Calculations on Zr5TaC4 in P3m1 with PBEsol yield a DOS within ~0.2 eV of EF of 0.532 states/eV per atom. Calculations on MnRhGe in P-62m with PBEsol yield a DOS within ~0.2 eV of EF of 0.513 states/eV per atom, a spin polarization near the Fermi level of -44.33 % and a largest local magnetic moment (spin contribution) of 3.554 μB. Calculations on In₄P₂NSb in R3m with LDA yield a DOS within ~0.2 eV of EF of 0.108 states/eV per atom. Calculations on NiMn₃As in P4/mmm with PBE (remark: not the ground state) yield a DOS within ~0.2 eV of EF of 0.776 states/eV per atom, a spin polarization near the Fermi level of -48.45 % and a largest local magnetic moment (spin contribution) of 3.825 μB. With RPBE, we obtain for NbCo2Ni in P4/mmm (on the lattice of NbCo2Al) (remark: doubtful: the run may have ended in a false, metastable or unconverged electronic or spin state) a DOS within ~0.2 eV of EF of 2.397 states/eV per atom, a mean carrier speed at the Fermi energy of 1.580 10⁵ m/s and a largest local magnetic moment (spin contribution) of 0.000 μB. Calculations on rock-salt ScS with PBEsol yield a DOS within ~0.2 eV of EF of 0.508 states/eV per atom and a mean carrier speed at the Fermi energy of 7.530 10⁵ m/s. With PBEsol, we obtain for a nanosheet of NbSe₂ (+1.2% in-plane uniaxial strain perpendicular to the shortest lattice vector) a DOS within ~0.2 eV of EF of 0.871 states/eV per atom, a ΔE vs. the undeformed cell of 0.981 meV per atom and a uniaxial membrane stress (negative in compression) of 0.964 N/m. Calculations on GaCuS₂ in P3m1 ((0001) in-plane biaxial strain of -2%) with PBE+D3 (remark: doubtful) yield a DOS within ~0.2 eV of EF of 0.096 states/eV per atom. Calculations on NiPdGeSi in P2₁/m with PBE yield a DOS within ~0.2 eV of EF of 0.364 states/eV per atom. With LDA, we obtain for IrLaSi₃ in I4mm ((001) in-plane biaxial strain of -2%) a DOS within ~0.2 eV of EF of 0.309 states/eV per atom, a ΔE vs. the undeformed cell of 10.81 meV per atom and a mean in-plane stress (negative in compression) of -5.020 GPa. Calculations on Fe₂LuB₂ in I4/mmm with PBE yield a DOS within ~0.2 eV of EF of 0.533 states/eV per atom, a spin polarization near the Fermi level of -11.88 % and a largest local magnetic moment (spin contribution) of 1.520 μB. With TPSS, we obtain for Cu₃Pt₂Co₃ in P4̄m2 (under uniaxial strain of +2.25% in the [001] direction) a DOS within ~0.2 eV of EF of 0.976 states/eV per atom, a spin polarization near the Fermi level of -62.16 % and a largest local magnetic moment (spin contribution) of 1.812 μB. Calculations on Ga2Al2N2AsP in P2 with PBE (remark: doubtful) yield a DOS within ~0.2 eV of EF of 0.099 states/eV per atom. With rev-vdW-DF2, we obtain for TlZnLuC₂ in P4̄m2 (remark: doubtful) a DOS within ~0.2 eV of EF of 0.311 states/eV per atom. With LDA, we obtain for NiCu₂Ag₃Sb₂ in Amm2 a DOS within ~0.2 eV of EF of 0.364 states/eV per atom. Calculations on Ti2W5 in Fmmm (+2% uniaxial strain along [100], other dimensions held) with PBE yield a DOS within ~0.2 eV of EF of 0.861 states/eV per atom. Calculations on CuPtCo in P3m1 ((0001) in-plane biaxial strain of +0.8%) with LAK yield a DOS within ~0.2 eV of EF of 0.668 states/eV per atom, a mean carrier speed at the Fermi energy of 4.563 10⁵ m/s, a spin polarization near the Fermi level of -53.89 % and a largest local magnetic moment (spin contribution) of 2.162 μB. Calculations on L10 PtCo in P4/mmm with PBE yield a DOS within ~0.2 eV of EF of 1.068 states/eV per atom, a mean carrier speed at the Fermi energy of 3.932 10⁵ m/s, a spin polarization near the Fermi level of -62.41 % and a largest local magnetic moment (spin contribution) of 1.845 μB. Experiment gives it an ordered moment of 1.7 μB (for Co, on a powder). With SCAN, we obtain for Rh₃Nb in Pm3̄m a DOS within ~0.2 eV of EF of 0.502 states/eV per atom and a mean carrier speed at the Fermi energy of 5.542 10⁵ m/s. Calculations on AlCuAgPt in Pmmm (+1% uniaxial deformation along [010], cell otherwise fixed) with r2SCAN yield a DOS within ~0.2 eV of EF of 0.343 states/eV per atom, a mean carrier speed at the Fermi energy of 7.748 10⁵ m/s, a ΔE vs. the undeformed cell of 0.929 meV per atom and a uniaxial stress (tension positive) of 2.219 GPa. Calculations on wüstite (FeO) ((111) in-plane biaxial strain of +1.6%) with PBEsol yield a DOS within ~0.2 eV of EF of 0.612 states/eV per atom, a mean carrier speed at the Fermi energy of 3.114 10⁵ m/s, a spin polarization near the Fermi level of -99.49 %, a largest local magnetic moment (spin contribution) of 3.543 μB, a ΔE vs. the undeformed cell of 2.866 meV per atom and a mean in-plane stress (negative in compression) of 2.931 GPa. In experiments on FeO (Fm-3m), the ordered moment is 4.03 μB (for Fe, for the composition Fe₀.₉₉O, at 8 K, by neutron diffraction, on a powder). With r2SCAN, we obtain for WNbS₄ in P6̄m2 (constrained to the NbWSe₄ lattice) a DOS within ~0.2 eV of EF of 0.507 states/eV per atom. Calculations on ZrPt3Si3Ge in Pm with vdW-DF-cx yield a DOS within ~0.2 eV of EF of 0.440 states/eV per atom. With PBEsol, we obtain for MoWCSi in P3m1 ((0001) in-plane biaxial strain of -2%) a DOS within ~0.2 eV of EF of 0.423 states/eV per atom, a mean carrier speed at the Fermi energy of 4.183 10⁵ m/s, a ΔE vs. the undeformed cell of 16.95 meV per atom and a mean in-plane stress (negative in compression) of -10.38 GPa. Calculations on ZnLiPt₂ in P4/mmm with LDA yield a DOS within ~0.2 eV of EF of 0.232 states/eV per atom and a mean carrier speed at the Fermi energy of 8.427 10⁵ m/s. With r²SCAN+rVV10, we obtain for IrAs in P6₃/mmc a DOS within ~0.2 eV of EF of 0.517 states/eV per atom and a mean carrier speed at the Fermi energy of 7.294 10⁵ m/s. Calculations on InB₂PAs₂ in P3m1 with LDA yield a DOS within ~0.2 eV of EF of 0.136 states/eV per atom. With rev-vdW-DF2, we obtain for SnGe₅ in Imm2 ((100) in-plane biaxial strain of +0.8%) a DOS within ~0.2 eV of EF of 0.063 states/eV per atom, a ΔE vs. the undeformed cell of 1.169 meV per atom and a mean in-plane stress (negative in compression) of 0.889 GPa. Calculations on NiNbSi₂ in I4̄m2 with PBEsol yield a DOS within ~0.2 eV of EF of 0.399 states/eV per atom and a mean carrier speed at the Fermi energy of 4.227 10⁵ m/s. Calculations on TaZrCSi in R3m with PBE yield a DOS within ~0.2 eV of EF of 0.639 states/eV per atom and a mean carrier speed at the Fermi energy of 4.073 10⁵ m/s. With PBEsol, we obtain for ZnAg₂Li₄Ge in R3m (+1.5% uniaxial deformation along [0001], cell otherwise fixed) a DOS within ~0.2 eV of EF of 0.263 states/eV per atom, a ΔE vs. the undeformed cell of 0.962 meV per atom and a uniaxial stress (tension positive) of 1.618 GPa. Calculations on VSSe in P6̄m2 with LDA yield a DOS within ~0.2 eV of EF of 0.786 states/eV per atom, a spin polarization near the Fermi level of -15.00 % and a largest local magnetic moment (spin contribution) of 0.613 μB.